When hexagonal WMo3Ru4 [P-6m2] is calculated with DFT (LDA) (remark: doubtful: it includes the strain energy of another functional's geometry), the formation energy is 0.1 eV atom⁻¹.
We ran DFT-PBE on hexagonal ZnTe [P6_422] and found that its volume per atom is 27 Å³ per atom. When ZnTe (F-43m) is measured, the volume is 28.08 Å³/atom (diffraction).
We ran hybrid DFT (HSE06) on a sheet of HfSnS2Se2 (-2% uniaxial strain in its plane, at right angles to a shortest lattice vector) and found that its theoretical band gap is 0.5 eV.
We ran PW91 on trigonal Sc2InN3 [P-3m1] and found that its Hill shear modulus is 112.8 GPa, its Hill-averaged Young's modulus is 280.4 GPa, its elastic constant C11 is 369.5 GPa, its elastic constant C12 is 100.9 GPa and its elastic constant C13 is 84.62 GPa.
We ran DFT-PBEsol on trigonal In3GaSb4 [P3m1] and found that its lattice parameter along the a axis is 4.527 Å, its unit cell dimension c is 14.93 Å, its calculated density is 5.648 g/cm³, its average nearest-neighbour interatomic distance is 2.757 Å, its shortest In–X distance (X in the first shell) is 2.797 Å and its d_max from In to its first coordination shell is 2.833 Å.
We ran DFT-PBE on tetragonal ZrVSi [P4/nmm] (+3% shear strain between [001] and [100]) and found that its average nearest-neighbour interatomic distance is 2.596 Å, its shortest V–X distance (X in the first shell) is 2.534 Å and its d_max from V to its first coordination shell is 2.617 Å.
When CsCl-type LaAg is calculated with PET-MAD-S 1.6 (machine-learned potential), the Hill shear modulus is 8.32 GPa, the Hill-averaged Young's modulus is 23.67 GPa, the elastic constant C11 is 55.03 GPa, the elastic constant C12 is 49.35 GPa, the elastic constant C44 is 16.44 GPa and the Poisson's ratio (Hill) is 0.423. Experiment gives it a C11 of 60.3 GPa (270 K, elastic constant measurement), a C12 of 43.2 GPa (270 K, elastic constant measurement) and a C44 of 20.9 GPa (270 K, elastic constant measurement).
We ran MACE-MPA-0 (machine-learned potential) on orthorhombic Ti2CoNi3Si6 [Amm2] (+3% uniaxial strain along [001], other dimensions held) (remark: doubtful: it relaxed to a cell whose proportions differ from the given one's by over 8%) and found that its E_strained − E_unstrained is 7.181 meV/atom and its applied uniaxial stress (σ > 0 for tension) is 5.492 GPa.
We ran DFT (LDA) on cubic K3W4O12 [Im-3m] (at 16 GPa) (remark: doubtful) and found that its DOS within ~0.4 eV of EF is 0.157 states/eV per atom.
We ran DFT-PBE on orthorhombic HfPtSi2 [Pmn2_1] (-3.6% biaxial strain in the (001) plane, other dimensions held) and found that its average nearest-neighbour interatomic distance is 2.521 Å, its shortest Pt–X distance (X in the first shell) is 2.463 Å and its d_max from Pt to its first coordination shell is 2.663 Å.
When ilmenite-type MnSnO3 (-1.5% biaxial strain in the (0001) plane) is calculated with mBJ, the largest local magnetic moment (spin contribution) is 4.605 μB.
We ran DFT-PBE on CuAu-ordered InGaSb2 (-1.2% uniaxial strain along [100]) (remark: without LO-TO splitting) and found that its highest phonon wavenumber at q = 0 (without LO–TO splitting) is 202 cm^-1.
We ran PBE+D2 on orthorhombic MgZr2O5 [Cmcm] (+1.5% biaxial strain in the (001) plane) (remark: doubtful) and found that its direction-averaged hole mass mh (harmonic mean) is 1.088 m0.
When Hf8O13 [R-3] (+1.6% biaxial strain in the (10-10) plane) is calculated with LAK, the theoretical band gap is 0.8 eV.
When tetragonal LiLaCu4Ge4 [P4mm] is calculated with MACE-MPA-0 (machine-learned potential), the volume per atom is 18 Å³ per atom.
When orthorhombic Pb2ScNbO6 [Amm2] is calculated with MACE-MPA-0 (machine-learned potential) (remark: without LO-TO splitting), the highest phonon wavenumber at q = 0 (without LO–TO splitting) is 696 cm^-1.
When monoclinic HfO2 [P2_1/c] is calculated with DFT-PBE (remark: doubtful), the direction-averaged hole mass mh (harmonic mean) is 2.422 m0.
We ran PET-OMat-S (machine-learned potential) on trigonal TiCoNiSi6 [P3m1] and found that its elastic constant C44 is 87.31 GPa.
When Cd4MgTe5 [R3m] is calculated with DFT-PBEsol, the calculated density is 5.422 g/cm³, the average nearest-neighbour interatomic distance is 2.804 Å, the lattice parameter along the a axis is 4.587 Å, the unit cell dimension c is 56.07 Å and the mean bond length between the Mg site and its 4 nearest neighbours is 2.790 Å.
We ran DFT-PBEsol on rhombohedral In3Al4P3As4 [R3m] (+1.6% biaxial strain in the (0001) plane, other dimensions held) and found that its direction-averaged hole mass mh (harmonic mean) is 0.208 m0, its E_strained − E_unstrained is 6.171 meV/atom and its direction-averaged in-plane stress σip (positive for tension) is 2.518 GPa.
We ran r²SCAN+rVV10 on high quartz (SiO2) (-0.8% biaxial strain in the (0001) plane) and found that its volume per atom is 14 Å³ per atom. In the lab, unstrained SiO2 (P6222) shows a volume of 13.23 Å³/atom (diffraction).
When trigonal PbCdS2 [P3m1] (at 4 GPa) is calculated with DFT (r2SCAN), the direction-averaged hole mass mh (harmonic mean) is 0.621 m0.
We ran DFT (r2SCAN) on tetragonal TiVO4 [I-4m2] (started as Imm2) and found that its net magnetization is 0.2 μB per atom.
When trigonal InBN2 [P3m1] is calculated with DFT (LDA), the direction-averaged hole mass mh (harmonic mean) is 0.396 m0.